## trigonal Nb3Si2Se4S2F6 (P3), scheme: MBD-FI, parts: layers
HSE06+MBD-FI results
HSE06 exfoliation energy per unit area with many-body dispersion (MBD-FI): 7.8 meV/Å^2

## CuVMo3S8 (Pnnm)
DFT (r2SCAN) results
magnetization M: 0.00 μ_B/atom

## sudovikovite (platinum diselenide)
r2SCAN+rVV10 results
atomic volume: 21.2 Å3/atom
experiment: volume = 20.18 Å³/atom (diffraction)

## monoclinic Ni3PdAu2 (C2/m), (001) surface plane
RPBE results
remark: on (001), next to Au and Ni
Ea(O2(g) dissociative adsorption, RPBE): 0.96 eV
RPBE activation energy for O2* dissociation: 1.05 eV
O2 dissociation TS energy (RPBE): 0.96 eV
RPBE dissociative adsorption energy of O2 (adjacent fragments): -0.20 eV

## orthorhombic CrCoB8 (P2_12_12)
DFT (r2SCAN) results
largest site-resolved magnetic moment: 0.93 μ_B
Js: 0.00 T
magnitude of the spin polarisation of the Fermi-level density of states: 0.00 %
energy advantage of parallel spin alignment over the best alternative arrangement: -11 meV per magnetic atom

## Na3ScBr6 (P21/c)
r2SCAN+rVV10 results
E_form: -1.85 eV/atom

## Y3Si2 (R-3), (11-26) surface
DFT (r2SCAN) results
surface formation energy: 1.20 J/m2

## monoclinic KMo2O5 (P2/m)
a learned potential, on a structure that the potential relaxed and DFT didn't results
V_MLIP (MLIP-relaxed geometry, not DFT-relaxed): 11.58 Å3/atom
formation energy from a machine-learning potential on its own relaxed structure without DFT relaxation: -2.070 eV/atom
MLP-predicted formation energy with respect to competing phases for a structure relaxed by the MLP only, without DFT: 48 meV atom⁻¹

## CdZn15 (P-6m2), face: (0 0 1)
r2SCAN+rVV10 results
⟨γ⟩_Wulff: 0.78 J/m2
fraction of the Wulff shape covered by the predominant {hkl} family: 45 %
flatness of the Wulff polyhedron: 1.65
crystal elongation from the Wulff construction: 1
Wulff shape sphericity Ψ: 0.87
formation energy of a 5 nm nanoparticle: 0.124 eV/atom

## trigonal Cu3Be8Si (P3m1)
DFT (r2SCAN) results
E_form: -0.01 eV/atom

## orthorhombic Pd4Ag3Hg (Cmcm)
DFT (r2SCAN) results
D_calc: 12.05 g/cm3
energy relative to competing phases: 22 meV atom⁻¹
E_coh per atom: 3.29 eV/atom
Fermi-level density of states: 0.39 per eV per atom

## monoclinic Mg3ZnIn8S16 (P2/m)
DFT (r2SCAN) results
E_form: -0.97 eV/atom

## monoclinic Li2CaLuMgAlN4 (P2_1/c)
hybrid DFT (HSE06) results
theoretical Eg (direct): 2.84 eV
theoretical electronic band gap Eg with SOC included: 2.82 eV

## rhombohedral Cs2La2GeS2 (R-3m)
optB86b-vdW results
atomic volume: 38.2 Å3/atom

## tetragonal MnCoSi4 (P4/mmm), neutral Mn vacancy defect (Vac_Mn), Mn-rich
DFT (r2SCAN) results
E_form: 0.69 eV

## orthorhombic Cs3Li2MgPSeS (Pmn2_1), (010) surface plane
HSE06, as a correction to r2SCAN+rVV10 results
IP_HSE06: 1.79 eV
HSE06 electron affinity of the most stable surface: -0.65 eV